At the SevenNet-l3i5 (machine-learned potential) level, AuBiCuSn (space group No. 156) ((112̄0) biaxial strain, ε = -2%) shows an energy relative to the unstrained cell of 3.971 meV/atom and a mean in-plane stress, positive in tension of -1.398 GPa.

According to r²SCAN, Mg₂O₇Zn₅ (space group No. 160) (+1% equibiaxial strain in (101̄0), other strain components zero) has an energy relative to the unstrained cell of 2.271 meV/atom and a mean in-plane stress, positive in tension of 3.158 GPa.

According to GGA-PBE, Ni₃RuSi₈ (space group No. 65) has a formation energy of -0.4 eV per atom.

At the GGA-PBE level, NNb (space group No. 186) shows a volume of 13 Å³ per atom. Experiment gives NNb (Fm-3m) a volume of 10.50 Å³/atom (diffraction).

At the SCAN level, L21 Ag₂InLa shows a volume of 23 Å³ per atom. Measurements on it find a volume of 22.90 Å³/atom (diffraction).

At the optB88-vdW level, Mo₃S₅Se₃Ta (space group No. 6) (uniaxial [001] strain of +1.5%) shows a volume of 20 Å³ per atom.

At the GGA-PBE level, C₄MoTaZr₂ (space group No. 12) shows a formation energy of -0.6 eV per atom.

According to GGA-PBEsol, MnCo2Ni (space group Pmm2) (remark: doubtful: it includes the strain energy of another functional's geometry) has a formation energy of 0.1 eV per atom.